First-principles data

When CsCoS$_2$ (cesium cobalt sulfide) [#71] (ε_[001] = -1.2%, uniaxial) is calculated with MACE-MPA-0 (machine-learned potential) (remark: doubtful: it relaxed to a cell whose proportions differ from the given one's by over 8%), the energy relative to the unstrained structure is 0.166 meV atom⁻¹ and the axial stress under uniaxial loading (tensile positive) is -0.150 GPa.

When Sn$_2$As$_2$STe$_4$ [#164] is calculated with r²SCAN+rVV10 (remark: without LO-TO splitting), the highest-frequency Γ mode without LO–TO splitting is 208 1/cm.

When ordered PtSe$_{0.25}$S$_{0.75}$ [#121] is calculated with HSE (remark: doubtful), the directionally averaged hole effective mass (harmonic mean) is 0.508 mₑ.

We ran r²SCAN on LaRhGe3 [I4mm] (on the lattice of LaCoGe3) and found that its average nearest-neighbour interatomic distance is 2.544 angstrom and its mean Rh-site bond distance (CN = 5) is 2.398 angstrom.

When Sr3CaH8 [I4/mmm] is calculated with GGA-PBEsol, the min. optical phonon freq. at Γ (imag. as negative) is 116.9 1/cm.

We ran r²SCAN+rVV10 on intermetallic Hf$_2$CuNi [#38] and found that its formation energy is -0.30 eV atom⁻¹.

We ran r²SCAN on Mg2BN2Br [C2/c] (at 2 GPa) (remark: without LO-TO splitting) and found that its highest-frequency Γ mode without LO–TO splitting is 1780 1/cm.

When hexagonal CdS (ε_[1$\bar{1}$00] = -2.25%, uniaxial) is calculated with HISS+SOC, the volume is 24.9 Å3/atom. In experiments on unstrained CdS (P63mc), the volume is 25.12 Å³/atom (diffraction).

When Ag3TaSe4 [P-43m] is calculated with PET-OMat-S (machine-learned potential), the longitudinal acoustic velocity (polycrystalline average) is 2.594 km/s, the shear sound speed (polycrystalline) is 1.546 km/s and the Debye characteristic temperature from elastic data is 162.3 K.

We ran HSE on ordered Al$_{0.5}$In$_{0.5}$GaS$_2$Se [#1] and found that its distance from selenium to the furthest atom in its first coordination sphere is 2.501 angstrom.

When BaYNO [#123] is calculated with HSE12s, the calculated energy gap is 0.96 eV.

We ran GGA-PBEsol on Pb$_2$CuAuO$_4$ (lead copper gold oxide) [#123] and found that its average DOS within approximately ±0.2 eV of the Fermi level is 0.462 states/eV per atom, its elastic stiffness constant C$_{11}$ is 172.3 GPa, its elastic stiffness constant C$_{12}$ is 50.58 GPa, its elastic stiffness constant C$_{13}$ is 53.51 GPa, its elastic stiffness constant C$_{33}$ is 113.4 GPa and its elastic stiffness constant C$_{44}$ is -18.91 GPa.

We ran GGA-PBEsol on MgScNO [P4/mmm] (at 6 GPa) and found that its volume is 10.2 Å3/atom.

When intermetallic MgScCu$_3$Ag [#160] is calculated with PET-OMAD-S (machine-learned potential), the volume is 15.2 Å3/atom.

We ran OFR2 on intermetallic LaAu$_2$AgAl$_2$ [#164] and found that its volume is 20.0 Å3/atom.

When YZn2Si2 [C2/m] is calculated with HSE03, the calculated energy gap is 0.00 eV.